Simulation summary

We ran DFT (PBEsol) on Sn2SiGe3 in Cm and found that its smallest separation between two non-hydrogen atoms is 2.409 Å. When As2Se3 in #12 is calculated with PBE+D3(BJ), the heat of formation is -0.13 eV atom⁻¹. Experimentally, As2Se3 (rhomb) has a formation enthalpy of -102.5 kJ/mol (298 K). We ran PET-OMat-S (machine-learned potential) on Te in #221 and found that its V/N is 32.9 A^3/atom. Experimentally, Te (P3121) has a volume of 33.94 Å³/atom (diffraction). We ran DFT-LDA on an oP10-FeB4(010) slab (t_film = 7.9 Å) (remark: doubtful) and found that its D(E) averaged from about 0.2 eV below to about 0.2 eV above EF is 0.372 states/eV per atom. We ran DFT (PBE) on alpha-Sn in Fd-3m and found that its D(E) averaged from about 0.4 eV below to about 0.4 eV above EF is 0.106 states/eV per atom, its arithmetic mean of the Voigt and Reuss shear moduli is 20.14 GPa, its VRH Young's modulus is 50.82 GPa, its second-order elastic constant C11 is 54.31 GPa, its second-order elastic constant C12 is 26.19 GPa and its second-order elastic constant C44 is 25.62 GPa. As measured, it has a C11 of 69 GPa (inelastic neutron scattering), a C12 of 29.3 GPa (inelastic neutron scattering) and a C44 of 36.2 GPa (gray tin). As measured, Sn (tetragonal, I41/amd) has a Young's modulus of 49.9 GPa. As measured, Sn (β-Sn (white), I41/amd) has a shear modulus of 19.9 GPa. We ran HSE06@PBE on an AlN(10-10) slab (t_film = 13.5 Å) and found that its electron affinity χ is 2.57 eV. As measured, AlN (wurtzite, P63mc) has an electron affinity of 1.9 eV (298 K). When a NaAgH2F4(010) slab in #12 (t_film = 5.3 Å) is calculated with DFT (PBEsol), the slab thickness d between the centres of the outermost atoms is 3.560 Å and the closest atom–atom distance is 1.089 Å. When a ScHfSi(10-10) slab in #194 (t_film = 12.1 Å) is calculated with DFT (PBEsol), the mean distance to the closest neighbouring atom is 2.749 Å, the slab thickness d between the centres of the outermost atoms is 11.27 Å and the closest atom–atom distance is 2.639 Å. When CsKF2 in #123 is calculated with DFT (PBEsol) (remark: doubtful), the direction-averaged hole mass mh (harmonic mean) is 1.487 mₑ. When a neutral Br vacancy in CsLuAsBr in #187 (supercell of 32 atoms) is calculated with DFT (PBEsol) (remark: doubtful: the moment doesn't fit the electron count, so bands are partly filled on this k-mesh), the M_tot per cell is 0.778 μB and the maximum atom-resolved spin moment is 0.020 μB. We ran DFT (PBEsol) on an Al-on-Sn substitution (site 2 of 2) in Sn3GeO8 in #65 (1-in-6 replacement) and found that its unit-cell edge length a is 6.560 Å, its b-axis length is 6.590 Å, its c is 6.191 Å, its average distance from the dopant site to its 6 nearest neighbors is 1.950 Å and its volumetric strain based on volume per atom is -2.930 %. When VCo2Sn in #225 is calculated with DFT (PBE), the unit-cell edge length a is 6.018 Å, the density ρ is 8.762 g cm⁻³, the mean distance to the closest neighbouring atom is 2.606 Å and the closest atom–atom distance is 2.606 Å. Measurements on VCo2Sn (Fm-3m) find a = 5.98 Å. We ran r2SCAN+D3(BJ)-ATM on a cubic SrF2(311) slab in #225 (t_film = 10.6 Å) and found that its ionisation energy is 7.22 eV. As measured, SrF2 (Fm-3m) has an ionisation energy of 10.96 eV (printed as work function, counted from valence band top). We ran HSEsol on a N-on-O substitution (2-fold site) in CuAlSnO4 in #74 (dopant: N, 12.5%) and found that its M_tot per cell is 1.031 μB and its maximum atom-resolved spin moment is 0.351 μB. When CdZn4Se3Te2 in #160 is calculated with Stillinger-Weber (force field), the arithmetic mean of the Voigt and Reuss shear moduli is 27.52 GPa, the VRH Young's modulus is 72.60 GPa, the second-order elastic constant C11 is 119.0 GPa, the second-order elastic constant C12 is 54.49 GPa, the second-order elastic constant C13 is 41.45 GPa and the second-order elastic constant C33 is 95.45 GPa. When GeSi2C2Sn in #8 is calculated with DFT (PBEsol), the V/N is 15.1 A^3/atom. When CuAu-ordered InGaP2 in P-4m2 is calculated with HSE06@PBE, the computed maximum gap around the Fermi energy is 1.463 eV and the computed energy gap between occupied and unoccupied states is 1.463 eV. Experimentally, InGaP2 (alloy, F-43m) has a band gap of 1.9 eV (295 K). We ran GLLB-SC on a two-dimensional structure of HfZrO4 in #12 (thickness 1 layer) (remark: doubtful) and found that its direction-averaged hole mass mh (harmonic mean) is 2.159 mₑ. We ran DFT (PBEsol) on a (001) film of HfO2 (about 8 Å thick) and found that its ionisation energy is 7.26 eV. When an As-on-S substitution (next to 3 Cr) in WCrS2Se2 in #156 (-2% biaxial strain in the (0001) plane, 1/8 doping) is calculated with DFT (PBE) (remark: doubtful: it includes the strain energy of another functional's geometry), the substitution energy E_sub is 1.54 eV. When Ba3Zr2SnO9 in #65 is calculated with rigid-ion Morse (force field), the V/N is 14.5 A^3/atom. We ran DFT (PBEsol) on PbSnSeTe in #160 and found that its unit-cell edge length a is 4.380 Å, its c is 21.45 Å, its density ρ is 7.442 g cm⁻³, its mean distance to the closest neighbouring atom is 3.046 Å and its closest atom–atom distance is 2.982 Å. We ran DFT (PBE) on a (010) film of TiAl2 (about 12 Å thick) and found that its computed VBM–CBM gap is 0.00 eV. When a Ga-on-Ge substitution in GeSb2Se4 in #160 (1-in-4 replacement) is calculated with rev-vdW-DF2, the unit-cell edge length a is 4.018 Å, the c is 38.80 Å, the average distance from the dopant site to its 3 nearest neighbors is 2.591 Å and the volumetric strain based on volume per atom is -0.535 %. We ran r2SCAN meta-GGA on TiVO4 in #65 (remark: doubtful: it includes the strain energy of another functional's geometry) and found that its heat of formation is -2.93 eV atom⁻¹. We ran PBE+D4 on a N-on-O substitution in ilmenite-type LiAsO3 (1-in-24 replacement) (remark: doubtful: it includes the strain energy of another functional's geometry) and found that its substitution energy E_sub is 4.33 eV. When a W2GeSi3(010) slab in #65 (t_film = 11.9 Å) is calculated with r2SCAN+SOC, the vacuum work function is 4.52 eV. When a neutral P vacancy (site 2 of 3) in a sheet of As4P3Br3 (supercell of 30 atoms) is calculated with DFT (PBE), the thickness d from the bottommost to the topmost atom is 4.822 Å, the average nearest-neighbor outward relaxation at the defect site is -0.101 Å and the maximum change in position of a host atom is 1.988 Å. We ran DFT (PBEsol) on YGaO3 in #161 (remark: doubtful: it includes the strain energy of another functional's geometry) and found that its heat of formation is -2.91 eV atom⁻¹. We ran DFT (PBE) on a (110) surface slab of TiN (t ≈ 8 Å, outermost Ti atoms replaced with Zr) and found that its D(E) averaged from about 0.2 eV below to about 0.2 eV above EF is 0.558 states/eV per atom. We ran PBEsol+D3 on an In3AlP4(11-20) slab in #156 (t_film = 6.1 Å) and found that its electron affinity χ is 4.24 eV. When TiVSi4 in #13 is calculated with DFT (PBE), the D(E) averaged from about 0.4 eV below to about 0.4 eV above EF is 0.391 states/eV per atom.